Calculated properties

Q: What does LDA (VWN) give for PbGeMo2Te6 in R3?
A: The magnetization M is 0.4 μB/atom.

Q: What does GW (G₀W₀@PBE) give for cubic perovskite SnPbO₃ in Pm3̄m?
A: The computed E_g is 2.6 eV.
Experimentally, SnPbO3 (Fd-3m) has a band gap of 2.8 eV (powder, UV-vis diffuse reflectance).

Task: estimate the DFT-LDA result for rhombohedral ordered Hf₀.₅Zr₀.₅NiSn in R3m (uniaxial [0001] strain of +1%).
Answer: average volume per atom 18 A^3/atom

Q: What does DFT (PBEsol) give for orthorhombic platinum nickel silicide Pt₃NiSi₄ in Cmc2₁ (-3% biaxial strain parallel to (001))?
A: The average volume per atom is 14 A^3/atom.

Task: estimate the Stillinger-Weber (force field) result for monoclinic Cd₆SSe₂Te₃ in Cm (-2.25% biaxial strain parallel to (001)).
Answer: energy relative to the unstrained structure 8.215 meV/atom and direction-averaged in-plane stress σ_ip (positive for tension) -1.956 GPa

Q: What does vdW-DF-cx give for TiSSe in P63mc?
A: The computed E_g is 0.0 eV.

Q: What does vdW-DF-cx give for tetragonal MoPO₅ in P4/n?
A: The m_h* (harmonic average over directions) is 4.472 m_0 and the maximum atom-resolved spin moment is 0.779 Bohr magnetons.

Task: estimate the PBE+D3 result for trigonal zinc tin nitride ZnSnN₂ in P3m1.
Answer: average volume per atom 14 A^3/atom